Simulation summary

Crystal & Symmetry & Theory & Remark & Result & experimental value \\
\hline
Y2Mo4O15 & P21/c & r²SCAN+U & - & calculated least direct gap 3.87 eV; calculated band gap with spin-orbit coupling 3.80 eV & optical gap 3.5 eV (roughly, from a Tauc plot for an indirect gap, at an unstated temperature, by diffuse reflectance, on a powder) \\
Cs3GaSe3 & P21/c & DFT-HSE06 & - & calculated least direct gap 3.34 eV & - \\
rhombohedral BaMg$_{6}$O(PO$_{4}$)$_{4}$ & R$\bar{3}$m, No. 166 & DFT-r2SCAN & - & calculated least direct gap 4.52 eV & - \\
cubic LiTl$_{5}$O$_{8}$ & F$\bar{4}$3m, No. 216 & DFT-HSE06 & - & calculated least direct gap 0.42 eV; density 9.34 g/cm³; energy above competing phases 54 meV/atom & - \\
trigonal Li$_{2}$Zn$_{2}$W$_{2}$O$_{9}$ & P$\bar{3}$c1, No. 165 & DFT-HSE06 & - & calculated least direct gap 4.37 eV; calculated band gap with spin-orbit coupling 4.32 eV; density 6.69 g/cm³; energy above competing phases 46 meV/atom & - \\
rhombohedral Ca$_{4}$N$_{2}$HBr & R$\bar{3}$m, No. 166 & DFT-HSE06 & - & calculated least direct gap 3.25 eV; calculated band gap with spin-orbit coupling 3.25 eV & - \\
cubic perovskite PbHfO$_{3}$ & - & DFT-HSE06 & - & calculated least direct gap 3.50 eV; calculated band gap with spin-orbit coupling 3.12 eV & PbHfO3 (perovskite, Pbam): band gap 3.4 eV (optical measurement) \\
monoclinic Y$_{2}$Mo$_{3}$O$_{12}$ & C2/c, No. 15 & DFT-HSE06 & - & calculated least direct gap 4.68 eV; calculated band gap with spin-orbit coupling 4.63 eV & Y2Mo3O12 (phase not stated): optical gap 4.1 eV (undoped, sol-gel sample, absorbs water, optical absorption) \\
rhombohedral ScInSe$_{2}$ & R$\bar{3}$m, No. 166 & DFT-HSE06 & - & calculated least direct gap 1.45 eV; calculated band gap with spin-orbit coupling 0.45 eV & - \\
Y2Ge2O7 & C2/m & DFT-HSE06 & - & calculated least direct gap 5.90 eV & - \\
rhombohedral Mg$_{3}$IrO$_{6}$ & R3, No. 146 & DFT-r2SCAN & - & calculated least direct gap 0.85 eV & - \\
tetragonal Sr$_{3}$Er$_{2}$O$_{5}$Br$_{2}$ & I4/mmm, No. 139 & DFT-HSE06 & 4f levels left out & calculated least direct gap 4.83 eV & - \\
orthorhombic Mg$_{2}$HgS$_{3}$ & Fdd2, No. 43 & DFT-HSE06 & - & calculated least direct gap 2.79 eV; calculated band gap with spin-orbit coupling 2.78 eV & - \\
monoclinic Ag$_{2}$ZnIn$_{2}$S$_{5}$ & Cm, No. 8 & DFT-HSE06 & - & calculated least direct gap 1.24 eV & - \\
Ca3AsN & Pnma & DFT-HSE06 & - & calculated least direct gap 1.68 eV & - \\
rhombohedral La$_{2}$MgNiO$_{6}$ & R$\bar{3}$, No. 148 & DFT-HSE06 & - & calculated least direct gap 3.04 eV; density 6.71 g/cm³; energy above competing phases 25 meV/atom & - \\
monoclinic lead cobalt tungstate & C2/m & DFT-HSE06 & - & calculated least direct gap 3.17 eV & - \\
triclinic ZnTaO$_{3}$ & P$\bar{1}$, No. 2 & DFT-HSE06 & - & calculated least direct gap 2.89 eV; calculated band gap with spin-orbit coupling 2.77 eV; density 7.10 g/cm³; energy above competing phases 117 meV/atom & - \\
orthorhombic HgZn$_{2}$Te$_{3}$ & Imm2, No. 44 & HSE06+D3 & - & calculated least direct gap 1.51 eV; calculated band gap with spin-orbit coupling 1.22 eV; density 6.74 g/cm³; energy above competing phases 4 meV/atom & - \\
triclinic MnSb$_{3}$C$_{8}$N$_{8}$H$_{20}$F$_{24}$ & P1, No. 1 & DFT-HSE06 & - & calculated least direct gap 1.76 eV & - \\
triclinic Sr$_{3}$Al$_{3}$N$_{5}$ & P$\bar{1}$, No. 2 & DFT-HSE06 & - & calculated least direct gap 3.60 eV & - \\
triclinic SrGe$_{7}$P$_{10}$ & P1, No. 1 & DFT-HSE06 & - & calculated least direct gap 1.54 eV; calculated band gap with spin-orbit coupling 1.32 eV & - \\
rhombohedral InSbTe$_{3}$ & R3m, No. 160 & HSE06+D3 & - & calculated least direct gap 0.72 eV; calculated band gap with spin-orbit coupling 0.00 eV; density 6.88 g/cm³; energy above competing phases 7 meV/atom & - \\
trigonal Ge$_{5}$As$_{2}$Te$_{8}$ & P$\bar{3}$m1, No. 164 & DFT-HSE06 & - & calculated least direct gap 0.34 eV; calculated band gap with spin-orbit coupling 0.10 eV & - \\